Calculated properties

ScInN2 (space group C2/m) (+1.6% biaxial strain in the (001) plane, other dimensions held) was studied in PET-MAD-S 1.6 (machine-learned potential), where its E(ε) − E(0) equals 8.553 meV per atom and its mean in-plane stress σ_∥ (positive = tensile) equals 6.965 GPa.
Within GGA-PBEsol, wurtzite ZnSe (space group P63mc) (+1.5% biaxial strain in the (0001) plane) is found to have a minimum optical phonon frequency ω_min at the Γ point (imaginary modes negative) of 50.54 1/cm.
W2MoO9 (space group P4/mmm, tetragonal) was studied in DFT-LDA (remark: doubtful: it includes the strain energy of another functional's geometry), where its enthalpy of formation equals -2.34 eV atom⁻¹.
BaPbNb2O6 (space group I4/mmm, tetragonal) was studied in SevenNet-0 (machine-learned potential), where its V/N equals 14.1 Å3/atom.
L12 MnPt3 (space group Pm-3m) was studied in revPBE, where its C12 equals 158.8 GPa, its C44 equals 103.7 GPa, its highest spin moment of any atom equals 3.996 μ_B, its Poisson's ratio from the Hill-averaged bulk and shear moduli equals 0.320, its isotropic aggregate V_P equals 4.185 km s⁻¹ and its shear sound speed (polycrystalline) equals 2.155 km s⁻¹. Experimentally, it has an ordered moment of 3.72 μB (for Mn, Mn site, incompletely ordered alloy, polarized neutron diffraction).
MgZnO2 (space group C2/m, monoclinic) (-1.5% biaxial strain in the (001) plane) was studied in rigid-ion Morse (force field), where its E(ε) − E(0) equals 4.823 meV per atom and its mean in-plane stress σ_∥ (positive = tensile) equals -5.726 GPa.
Within vdW-DF2, SrPbSn2O6 (space group I-42m, tetragonal) is found to have a directionally averaged hole effective mass (harmonic mean) of 1.504 m_e.
Within GGA-PBE, Ga3Al4As7 (space group R3m, rhombohedral) (R3m order with 14% unlike pairs) is found to have a crystallographic density D_x of 4.225 g cm⁻³, a nearest-neighbor distance averaged over all atoms of 2.483 angstrom, a unit-cell parameter a of 4.059 angstrom and a unit cell dimension c of 69.54 angstrom.
Cd4TeO7 (space group F-43m) was studied in AM05, where its theoretical VBM–CBM gap equals 0.00 eV.
Ni2AgCu3 (space group Pm, monoclinic) (+2.4% biaxial strain in the (001) plane) was studied in GGA-PBEsol, where its DOS within ~0.2 eV of E_F equals 0.651 states/eV per atom, its E(ε) − E(0) equals 12.08 meV per atom and its mean in-plane stress σ_∥ (positive = tensile) equals 6.649 GPa.
B2 RuAl (space group Pm-3m, cubic) was studied in r²SCAN+rVV10, where its DOS within ~0.2 eV of E_F equals 0.740 states/eV per atom, its average v_F equals 5.907 10⁵ m/s, its G_H equals 121.1 GPa, its E_Hill equals 308.3 GPa, its C11 equals 356.6 GPa and its C12 equals 160.3 GPa. In the lab, it shows a shear modulus of 106 GPa (polycrystal, experimental column of Table 8) and a Young's modulus of 267 GPa (B2).
tiemannite (HgSe) (+3% biaxial strain in the (001) plane) was studied in r2SCAN meta-GGA, where its V/N equals 30.0 Å3/atom. In the lab, unstrained HgSe (F-43m) shows a volume of 28.07 Å³/atom (diffraction).
NbWMo2S8 (space group Pmm2) (-2% biaxial strain in the (010) plane) was studied in GFN1-xTB (tight binding) (remark: doubtful: it relaxed to a cell whose proportions differ from the given one's by over 8%), where its V/N equals 16.6 Å3/atom.
Within SevenNet-l3i5 (machine-learned potential), TiCo (space group P-6m2) (remark: doubtful: it relaxed to a cell whose proportions differ from the given one's by over 8%) is found to have an enthalpy of formation of -0.28 eV atom⁻¹. Experiment gives TiCo (Pm-3m) a formation enthalpy of -82.6 kJ/mol (298 K, direct synthesis calorimetry).
SrPbTi2O6 (space group Pmm2) (+1.5% shear strain between [001] and [100]) was studied in GGA-PBEsol, where its theoretical VBM–CBM gap equals 2.10 eV. Measurements on Pb0.5Sr0.5TiO3 (alloy) find an optical gap of 3.55 eV (film).
CdMg3S3Te (space group P3m1, trigonal) (-1% biaxial strain in the (0001) plane) was studied in GGA-PBEsol, where its V/N equals 25.2 Å3/atom.
K2NiF4-type Sr2SnO4 (space group I4/mmm, tetragonal) (-1% biaxial strain in the (001) plane) was studied in rigid-ion Morse (force field), where its E(ε) − E(0) equals 2.240 meV per atom and its mean in-plane stress σ_∥ (positive = tensile) equals -2.445 GPa.
Within PET-OMat-S (machine-learned potential), Ag3NiAl4 (space group R3) is found to have a C44 of 13.81 GPa, a Poisson's ratio from the Hill-averaged bulk and shear moduli of 0.445, an isotropic aggregate V_P of 4.254 km s⁻¹, a shear sound speed (polycrystalline) of 1.337 km s⁻¹ and a Debye temperature from elastic constants of 181.1 K.
Within r2SCAN meta-GGA, SrPbIr2O6 (space group Pmn21) is found to have an enthalpy of formation of -1.35 eV atom⁻¹.
Within PBE+U, Rb3NiF6 (space group P-1, triclinic) is found to have a V/N of 18.9 Å3/atom.
Within r2SCAN meta-GGA, TiTe (space group Fm-3m, cubic) (remark: not the ground state) is found to have a DOS within ~0.2 eV of E_F of 1.819 states/eV per atom, a near-E_F spin polarization of 88.66 % and a highest spin moment of any atom of 1.474 μ_B.
Within GGA-PBE, YInGa2O6 (space group Cm, monoclinic) is found to have a V/N of 12.8 Å3/atom.
Within GFN1-xTB (tight binding), TiO2 (space group P3_221, trigonal) (+1.6% biaxial strain in the (0001) plane) is found to have an E(ε) − E(0) of 1.589 meV per atom and a mean in-plane stress σ_∥ (positive = tensile) of 0.945 GPa.
Within GGA-PBE, Li3Bi (space group P6_3/mmc, hexagonal) (remark: doubtful) is found to have an ε(0) of 14.8.